## Pt3In (P63/mmc)
HSE06 results
computed band gap E<sub>g</sub>: 0.00 eV
observed: Pt3In (Cu3Au type, Pm-3m): band gap = 0 eV (a metal, no gap)

## NaScS<sub>2</sub> (R-3m, rhombohedral)
HSE06 results
computed band gap E<sub>g</sub>: 2.74 eV

## ordered In<sub>0.5</sub>Ga<sub>0.5</sub>N (R3m, rhombohedral), +2% equibiaxial strain in (0001)
HSE06 results
computed band gap E<sub>g</sub>: 1.18 eV
observed: In0.5Ga0.5N (alloy, wurtzite, P63mc): band gap = 1.75 eV (film, 295 K, optical absorption)

## ordered AlAs<sub>0.25</sub>Sb<sub>0.75</sub> (P3m1, trigonal)
PBE0 results
computed band gap E<sub>g</sub>: 1.56 eV

## Al<sub>4</sub>PAs<sub>2</sub>Sb (P-42m, tetragonal), +1.2% uniaxial strain parallel to [110]
AM05 results
computed band gap E<sub>g</sub>: 0.53 eV

## TiAuZn2 (Fm-3m)
vdW-DF-cx results
computed band gap E<sub>g</sub>: 0.00 eV

## Cs<sub>2</sub>NaTlF<sub>6</sub> (Fm-3m, cubic)
GW (G0W0 from PBE) results
computed band gap E<sub>g</sub>: 6.58 eV

## AlBN2 (R3m), at 6 GPa
M06-SX results
computed band gap E<sub>g</sub>: 4.48 eV

## zinc sulphide (R3m, rhombohedral), +1.5% equibiaxial strain in (0001)
HSE06 results
computed band gap E<sub>g</sub>: 3.17 eV
observed: ZnS (sphalerite, F-43m): band gap = 3.8 eV (p-type)

## half-Heusler ScPdSb (F-43m, cubic), +0.5% equibiaxial strain in (001)
HSE12 results
computed band gap E<sub>g</sub>: 0.53 eV
observed: unstrained ScPdSb (F-43m): band gap = 0.23 eV

## Ba<sub>2</sub>SrCaCu (P4/mmm, tetragonal)
HSE06 results
computed band gap E<sub>g</sub>: 0.00 eV

## SnSiC (Cm), on the lattice of GeSiC
r2SCAN+SOC results
computed band gap E<sub>g</sub>: 0.00 eV

## NaLiH<sub>6</sub>PtO<sub>6</sub> (P3, trigonal)
r2SCAN+D3(BJ) results
computed band gap E<sub>g</sub>: 3.08 eV

## Ta<sub>2</sub>Zr<sub>2</sub>VN<sub>5</sub> (P-6m2, hexagonal)
HISS results
computed band gap E<sub>g</sub>: 0.00 eV

## Li<sub>2</sub>BiSbSe<sub>4</sub> (P2/m, monoclinic), lattice parameters set to Li<sub>2</sub>BiSbS<sub>4</sub> values
HISS+SOC results
computed band gap E<sub>g</sub>: 0.68 eV

## Sc2Te2Se (Cc), +1.5% shear strain between [010] and [001]
evGW0@r2SCAN results
computed band gap E<sub>g</sub>: 1.68 eV